First-principles data

Mg3Zn3Al4N8 (space group C2), +3% uniaxial strain along [010] by DFT-PBEsol → strain energy 5.363 meV per atom, σ_uniaxial (tensile > 0) 5.101 GPa
Cd3 Mg3 O8 Zn2 (space group Pmm2, orthorhombic) by DFT (r2SCAN) → ΔEf -1.94 eV per atom
MoSi2-type Cr2Al, -1% uniaxial strain along [110] by CHGNet 0.3.0 (machine-learned potential) → V/N 12.6 Å^3/atom
Hf2 K1 O6 Sc1 (space group Amm2, orthorhombic), on the lattice of KScTi2O6 by DFT-PBEsol → calculated Eg^dir 3.939 eV
Hf2Ni2Sn (space group P4/mbm), +2.25% uniaxial strain along [100] by MS2 → N(E) within ~0.2 eV of EF 0.434 states/eV per atom
Al2 Ga1 In1 P4 (space group P1, triclinic) by GFN1-xTB (tight binding) → V/N 22.7 Å^3/atom
C3 Ge1 Pb2 (space group P3m1, trigonal) by DFT (LDA) (remark: doubtful: it includes the strain energy of another functional's geometry) → ΔEf 1.39 eV per atom
CaF2-type cobalt disilicide, +1.6% biaxial strain in the (110) plane, other dimensions held by DFT (LDA) → lowest zone-center optical phonon frequency (negative if imaginary) 318.7 cm^-1
NbN (space group Fm-3m) by PET-MAD-S 1.6 (machine-learned potential) → modulus of rigidity (Hill average) 74.43 GPa, E_Hill 203.2 GPa, single-crystal elastic constant C11 560.6 GPa, single-crystal elastic constant C12 96.44 GPa, single-crystal elastic constant C44 26.06 GPa, Hill-averaged Poisson ratio 0.365 [expt.: shear modulus = 165 GPa (Voigt average of elastic constants measured by neutron scattering), Young's modulus = 400 GPa (sound velocity), C11 = 608 GPa (295 K, neutron scattering), C12 = 134 GPa (295 K, neutron scattering), C44 = 117 GPa (295 K, neutron scattering), Poisson's ratio = 0.26 (sound velocity)]
Fe1 Pt3 Zr2 (space group R-3m, rhombohedral), +5.4% shear strain between [0001] and [1-100] by EAM (force field) → strain energy 7.726 meV per atom, σ_shear 2.682 GPa
C1 Ge4 (space group I-4m2, tetragonal) by DFT-PBEsol → V/N 17.9 Å^3/atom
Co1 Mn1 (space group P-6m2, hexagonal), +3% uniaxial strain along [0001] by DFT (r2SCAN) → unit-cell parameter a 2.426 angstrom, c 4.032 angstrom, mass density 9.200 g/cm³, mean nearest-neighbour (NN) spacing 2.426 angstrom, d_min(Mn–first shell) 2.426 angstrom, maximum distance from Mn to its first-shell neighbors 2.455 angstrom
Ru2 Ta1 Ti1 (space group Fm-3m, cubic) by DFT-PBE → ΔEf -0.53 eV per atom
Al2 Ga1 In1 O6 (space group P-6m2, hexagonal) by HSE06@PBE → calculated Eg^dir 3.416 eV
Ba1 Ca1 O6 Sb1 Y1 (space group F-43m, cubic) by vdW-DF → calculated band gap Eg 3.63 eV
Cd2 Se1 Te2 Zn1 (space group Imm2, orthorhombic) by DFT (LDA) → ΔEf -0.42 eV per atom
Cd3 Se4 Zn1 (space group P3m1, trigonal) by WC → V/N 27.0 Å^3/atom
Ge1 Si7 V1 W3 (space group I4mm, tetragonal) by DFT-PBEsol → ΔEf -0.43 eV per atom
Ge1 Ni4 Si3 (space group Amm2, orthorhombic), -0.75% biaxial strain in the (001) plane by DFT (r2SCAN) → unit-cell parameter a 3.183 angstrom, lattice constant b 6.218 angstrom, c 9.418 angstrom, mass density 6.977 g/cm³, mean nearest-neighbour (NN) spacing 2.338 angstrom, d_min(Ni–first shell) 2.326 angstrom
Fe3 Pd1 (space group P-6m2, hexagonal) by PW91 → N(E) within ~0.2 eV of EF 1.198 states/eV per atom, ⟨vF⟩ 2.346 10⁵ m/s, spin polarization near the Fermi level -73.03 %, highest spin moment of any atom 2.764 μB
Ba3TaTi2O9 (space group P4/mmm), -1.5% uniaxial strain along [110] by MACE-MPA-0 (machine-learned potential) → strain energy 2.346 meV per atom, σ_uniaxial (tensile > 0) -3.695 GPa
cubic vacancy-ordered double perovskite rubidium hexaiodostannate, -2.4% biaxial strain in the (001) plane by DFT-PBE → mass density 4.258 g/cm³, mean nearest-neighbour (NN) spacing 3.169 angstrom, d_min(I–first shell) 2.894 angstrom, maximum distance from I to its first-shell neighbors 2.922 angstrom, ε⊥ (normal to the (001) plane) 2.676 %
Al1 Ga1 O3 (space group R3c, rhombohedral) by DFT-PBEsol → harmonic average of the effective mass of holes over crystal directions 1.504 m_e
As1 Nb1 S4 (space group I-4, tetragonal) by DFT-PBEsol → harmonic average of the effective mass of holes over crystal directions 0.467 m_e
Cr1 Hf1 N2 (space group P-6m2, hexagonal) by DFT (LDA) (remark: doubtful) → ⟨vF⟩ 2.825 10⁵ m/s
rhombohedral bismuth ferrite, at 5 GPa by DFT-PBE → unit-cell parameter a 5.574 angstrom, c 13.66 angstrom, mass density 8.480 g/cm³, mean nearest-neighbour (NN) spacing 2.028 angstrom, d_min(O–first shell) 1.955 angstrom, maximum distance from O to its first-shell neighbors 2.435 angstrom [expt.: BiFeO3 (R3c) at ambient pressure: density = 8.31 g/cm³ (polycrystal, pycnometer); BiFeO3 (rhombohedrally distorted perovskite, R3c) at ambient pressure: a = 5.58, c = 13.867 Å (bulk, hexagonal axes)]
FePtB2 (space group I-4m2) by SCAN → N(E) within ~0.2 eV of EF 0.275 states/eV per atom, spin polarization near the Fermi level 19.47 %, highest spin moment of any atom 1.376 μB
Ba2 Hf1 O6 Pb1 (space group P4/mmm, tetragonal), -1.2% uniaxial strain along [001] by DFT (r2SCAN) → unit-cell parameter a 4.243 angstrom, c 8.343 angstrom, mass density 8.360 g/cm³, mean nearest-neighbour (NN) spacing 2.265 angstrom, d_min(O–first shell) 2.037 angstrom, maximum distance from O to its first-shell neighbors 2.135 angstrom
Co3 Fe3 Si2 (space group R3m, rhombohedral), +0.5% biaxial strain in the (0001) plane by MACE-MPA-0 (machine-learned potential) → strain energy 0.816 meV per atom, average in-plane stress (tensile positive) 2.336 GPa
TaRu3 (space group Pm-3m) by DFT-PBEsol → ΔEf -0.17 eV per atom
Si2 Ti1 Zr1 (space group Pmc21, orthorhombic) by MACE-MPA-0 (machine-learned potential) → V/N 16.4 Å^3/atom
WZ indium phosphide, +2.25% shear strain between [11-20] and [1-100] by GFN1-xTB (tight binding) → strain energy 1.092 meV per atom, σ_shear 0.585 GPa